Within HSE06, 2H-BaNiO3 [P6_3/mmc, #194] (under biaxial strain of -1.5% in the (10-10) plane) is found to have a calculated band gap of 3.2 eV.
Ca1 Mg2 Pt2 [I4/mmm, #139] was studied in HSE06, where its calculated band gap equals 0.0 eV.
Within HSE06, Ba1 O6 Pt1 W1 [P312, #149] is found to have a calculated band gap of 3.3 eV.
Within r2SCAN+D3(BJ), rhombohedral KNbO3 [R3m] (-2% biaxial strain in the (11-20) plane) is found to have a calculated band gap of 2.4 eV.
monoclinic InTaO4 (+1% strain applied along the [010] axis) was studied in TASK, where its calculated band gap equals 5.0 eV.
Measurements on Mg2 O4 Si1 (forsterite, Pnma) at ambient pressure find a band gap of 8.7 eV (300 K, normal-incidence specular reflectance). Mg2 O4 Si1 [I-42d, #122] (at 3 GPa) was studied in r2SCAN+D3(BJ)-ATM, where its calculated band gap equals 5.8 eV.
As1 Bi1 Ga2 [P-4m2, #115] was studied in HSE06, where its calculated band gap equals 0.0 eV.
When Mg3 O8 V2 (Cmce) is measured, the optical gap is 3.85 eV (fundamental absorption boundary, optical absorption). Within DD-RSH-CAM, Mg3 O8 V2 [Cmce, #64] is found to have a calculated band gap of 7.0 eV.
Measurements on unstrained K (bcc, Im-3m) find a band gap of 0 eV (a metal, no gap). Within HSE06, body-centered cubic K (under biaxial strain of +2% in the (001) plane, other dimensions fixed) is found to have a calculated band gap of 0.0 eV.
Within HSE06, As1 Cd2 Hg1 I3 [Pm, #6] is found to have a calculated band gap of 1.7 eV.
Within PBEsol, Al1 Ca1 Pd1 Si2 [I-4m2, #119] (under biaxial strain of +3.6% in the (100) plane) is found to have a calculated band gap of 0.0 eV.
Within r2SCAN, Sr2La2Ag2SeS5 [Cm] is found to have a calculated band gap of 1.5 eV.
Within optB86b-vdW, NiAs-type ScTe is found to have a calculated band gap of 0.0 eV.
Within TASK, HfTiSn2C4 [P3m1] (-3% biaxial strain in the (11-20) plane) is found to have a calculated band gap of 1.6 eV.
Nb1 O6 Pb2 Ti1 [P4/mmm, #123] (under biaxial strain of +1% in the (001) plane) was studied in r2SCAN+rVV10+SOC, where its calculated band gap equals 0.0 eV.
TiRh2Al3 [P4/mmm] (-0.75% biaxial strain in the (001) plane) was studied in r2SCAN+rVV10, where its calculated band gap equals 0.0 eV.
Within HSEsol, Cs2BiOF5 [I4mm] is found to have a calculated band gap of 3.6 eV.
Al1 As1 B2 P2 [Imm2, #44] (at 5 GPa) was studied in HSE06, where its calculated band gap equals 0.9 eV.
Within HSE06, In1 N1 Sc2 Ti1 [P4/mmm, #123] is found to have a calculated band gap of 0.0 eV.
Within PBEsol, Al1 Ge1 Pt6 [I-42m, #121] is found to have a calculated band gap of 0.0 eV.
In experiments on ZnSnO3 (R-3), the band gap is 3.7 eV (powder, optical absorption). ilmenite ZnSnO3 was studied in evGW@r2SCAN, where its calculated band gap equals 4.1 eV.
Au1 Cu4 Er1 [F-43m, #216] was studied in HSE06, where its calculated band gap equals 0.0 eV.
Within optPBE-vdW, Si2Sb2Te3Se3 [P1] is found to have a calculated band gap of 0.6 eV.
Within PBEsol+SOC, Mn3 Pt2 [P4/mmm, #123] (remark: not the ground state; doubtful) is found to have a calculated band gap of 0.0 eV.